At the LDA level, rock salt strontium telluride [Fm3̄m] ([001] axis strained uniaxially by -2.4%) shows an energy difference ΔE with respect to the unstrained lattice of 6.734 meV/atom and a uniaxial normal stress (compression negative) of -2.660 GPa.
According to PBE, orthorhombic iron aluminum boride Fe₂AlB₂ [Cmmm] (-0.5% biaxial strain parallel to (100)) has a largest Al–ligand distance in the first coordination shell of 2.263 Å and an out-of-plane strain ε_⊥ for the (100) orientation of 0.314 %.
At the GFN1-xTB (tight binding) level, anatase titanium dioxide [I4₁/amd] (+3% biaxial strain parallel to (100)) shows a calculated min. direct gap of 1.706 eV. In experiments on unstrained TiO2 (anatase, I41/amd), the smallest direct gap is 3.98 eV (experiment quoted from earlier work).
At the vdW-DF-cx level, rhombohedral tin telluride (SnTe) [R3̄m] (fixed GeTe cell) (remark: doubtful) shows a near-Fermi-level density of states (DOS, window half-width ≈ 0.2 eV) of 0.071 states/eV per atom.
At the PBE level, tetragonal barium manganese molybdenum oxide Ba₂MnMoO₆ [I4/mmm] (remark: not the ground state) shows a net spin moment of 0.47 μB/atom.
According to PBEsol, B3 zirconium carbide has a G_Hill of 34.93 GPa, a Hill Young's modulus E_H of 97.41 GPa, an elastic stiffness c11 of 180.1 GPa, an elastic stiffness c12 of 140.6 GPa and an elastic stiffness c44 of 51.10 GPa. Measurements on ZrC (Fm-3m) find a shear modulus of 170 GPa (single crystal). Measurements on ZrC (cubic, Fm-3m) find a Young's modulus of 382 GPa (293 K).
According to PBEsol, rhombohedral Li₄Ag₂ZnSn intermetallic [R3m] has a near-Fermi-level density of states (DOS, window half-width ≈ 0.2 eV) of 0.269 states/eV per atom.
According to PET-OMat-S (machine-learned potential), monoclinic titanium vanadium oxide TiV₃O₈ [Cm] (-2.4% biaxial strain parallel to (001)) has an energy difference ΔE with respect to the unstrained lattice of 11.42 meV/atom and a mean biaxial stress (tension positive) of -6.109 GPa.
According to MACE-MPA-0+D3(BJ) (machine-learned potential), monoclinic hafnium zirconium selenide HfZr₃Se₈ [C2/c] has an E_f of -1.20 eV/atom.
According to SevenNet-l3i5 (machine-learned potential), rhombohedral magnesium cadmium oxide Mg₄Cd₃O₇ [R3̄m] has an elastic stiffness c44 of 59.33 GPa, a VRH Poisson's ratio of 0.307, a polycrystalline longitudinal sound velocity of 6.382 km/s, a transverse elastic wave velocity in the polycrystal of 3.368 km/s and a Debye temperature from elastic constants of 499.4 K.
According to HSE06, BaSrRuTiO6 [P42/mmc] (remark: doubtful) has a largest atomic spin magnetic moment of 1.121 μ_B.
According to SevenNet-0+D3(BJ) (machine-learned potential), monoclinic GeSi₅N₈ [Pm] (-0.8% biaxial strain parallel to (001)) has a cell volume per atom of 10.6 Å³/atom.